Simulation summary

| formula | space group | case | measured | method | result |
|---|---|---|---|---|---|
| Ti5Ga2C4 | R-3m | interstitial He | - | DFT-r2SCAN | binding energy of one added He atom -1.29 eV; volume that one added He atom takes up 1.6 Å³; change of the cell's net moment with one He atom added 0.00 μB |
| ⅔ I + ⅓ CH3 on Si(111) at −2% strain | - | - | - | VASP (HSE06) | ionisation potential 5.00 eV; electron affinity 4.05 eV |
| Cs2Sn2O3 | I213 | - | Cs2Sn2O3 (orthorhombic, Pnma): density = 4.84 g/cm³ | r²SCAN+rVV10 | density 5.18 g/cm³; energy above competing phases -47 meV/atom; cohesive energy 4.06 eV/atom |
| Ge: germanium with 2 O and 1 Si added, structure 1f8617 | - | - | - | Our DFT code (PBEsol) | energy from the start -1.95 eV |
| ScTiV2Ge2 | P4mm | - | - | DFT-r2SCAN | largest atomic moment 0.51 μB; magnetisation 0.00 T; size of the spin polarisation at Fermi level 0.0 %; lead of parallel spins over the best other order -5.8 meV per magnetic atom |
| LaPt3B2 | P6/mmm | - | - | DFT-r2SCAN | volume 15 Å³ per atom |
| MgGa2Se4 | R-3m | - | band gap = 2.2 eV (290 K, optical absorption) | HSE06+D3 | calculated band gap 1.4 eV |
| SrOsSi(001) surface | P4/nmm | - | - | DFT-PBE | work function 2.5 eV |
| LiIr2Al(110) surface | Fm-3m | - | - | DFT-r2SCAN | work function 4.3 eV |
| TiCuAl4 | P4/nmm | interstitial H | - | DFT-r2SCAN | binding energy of one added H atom -0.52 eV; volume that one added H atom takes up 1.8 Å³; change of the cell's net moment with one H atom added 0.00 μB |
| YPS4 | P-1 | - | - | DFT-HSE06 | calculated band gap 3.0 eV |
| EuBeAsF | R-3m | - | - | DFT-r2SCAN | density 5.99 g/cm³; energy above competing phases 43 meV/atom; cohesive energy 4.42 eV/atom |
| ThGe2(130) surface | Cmcm | - | - | DFT-r2SCAN | surface energy 1.0 J/m² |
| Zn3SbI3 | Amm2 | (100) surface | - | HSE06, with the vacuum from r²SCAN+rVV10 | ionisation energy by HSE06 5.31 eV; electron affinity by HSE06 3.46 eV |
| ZrSiO4 | I41/amd | - | density = 4.68 g/cm³ (zircon, theoretical density) | DFT-r2SCAN | density 4.63 g/cm³; energy above competing phases -41 meV/atom |
| silver homoepitaxy on the (100) surface at a growth temperature of 330 K and a growth rate of 2 ML/s | - | - | - | PBE hop and exchange barriers with kinetic Monte Carlo | atoms swapped into the seed 0.0 % |
| Si: the Si(001) surface with 2 Cl and 1 Si added, structure 09d2d5 | - | - | - | Our DFT code (PBEsol) | energy from the start -0.09 eV |
| ZnTe with a CdTe content of 10% and arsenic doping of 10^17.85 cm⁻³, for a growth temperature of 1000 °C and an anion share of 0.7 | - | - | - | VASP (PBEsol with hybrid band edges) | log10 of the holes per cm³ 17.81; acceptor level 0.0519 eV; log10 of the compensating charge per cm³ 14.86; supersaturation -0.472 eV |
| La2O2(SO4) | C2/c | - | band gap = 5.3 eV (monoclinic) | DFT-HSE06 | calculated band gap 6.8 eV |
| Sb2Te5O16F8(100) surface | P21/c | - | - | r²SCAN+rVV10 | semilocal electron affinity 7.45 eV; semilocal ionisation energy 9.77 eV |
| heterogenite-3R (CoO2H) | - | - | - | r²SCAN+rVV10 | magnetic moment 0.0 μB per atom |
| A-type Eu2O3 | P-3m1 | - | Eu2O3 (Ia-3): formation enthalpy = -392.3 kcal/mol (298 K) | DFT-r2SCAN | formation energy -3.1 eV per atom |
| DyCo2Si2 | I4/mmm | - | - | DFT-r2SCAN | density 7.79 g/cm³; energy above competing phases -95 meV/atom; states at Fermi level 0.43 per eV per atom |
| Th2InGe2 | P4/mbm | - | - | DFT-r2SCAN | density 9.64 g/cm³; energy above competing phases 98 meV/atom; cohesive energy 5.05 eV/atom; states at Fermi level 0.70 per eV per atom |